Computed values

Calculations on a tetragonal Mo1 W6(001) slab in I4/mmm (slab thickness = 11.0 Å) with hybrid DFT (HSE06) yield a near-Fermi-level density of states (DOS, window half-width ≈ 0.2 eV) of 0.678 states/eV per atom. Calculations on a (100) film of NiAl2 (about 13 Å thick ({111} on the underlying cubic axes)) with DFT-PBEsol (remark: doubtful) yield a near-Fermi-level density of states (DOS, window half-width ≈ 0.2 eV) of 0.549 states/eV per atom. Calculations on orthorhombic Na2 Pt1 S2 in Cmc2_1 with DFT (r2SCAN) yield a V/N of 20 Å³ per atom. With hybrid DFT (HSE06), we obtain for triclinic Cd6 S1 Se4 Te1 in P1 a computed largest energy gap near the Fermi level of 1.498 eV and a computed ε(lowest unoccupied) − ε(highest occupied) of 1.498 eV. With hybrid DFT (HSE06), we obtain for V_Ga (q = 0) in monoclinic Ga2 In5 Sn4 in C2/m (33-atom cell, μi = μi(pure element)) (remark: doubtful: it includes the strain energy of another functional's geometry) a defect formation enthalpy ΔHf of 0.1 eV. With r2SCAN+SOC, we obtain for tetragonal N4 Nb1 Ti1 Zr2 in P4mm a near-Fermi-level density of states (DOS, window half-width ≈ 0.4 eV) of 0.369 states/eV per atom. Measurements on Co (cubic close-packed (fcc), nanocrystalline, Fm-3m) find an ordered moment of 1.8 μB (film, 21.6 nm, for Co, 300 K, SQUID magnetometry). With LDA (VWN), we obtain for face-centered cubic cobalt a near-Fermi-level density of states (DOS, window half-width ≈ 0.4 eV) of 1.223 states/eV per atom, a spin polarisation of the electronic states near the Fermi level of -59.43 % and a maximum atom-resolved spin moment of 1.654 μ_B. With r2SCAN+SOC, we obtain for Ti4InSnC2 in P-6m2 a near-Fermi-level density of states (DOS, window half-width ≈ 0.2 eV) of 0.364 states/eV per atom.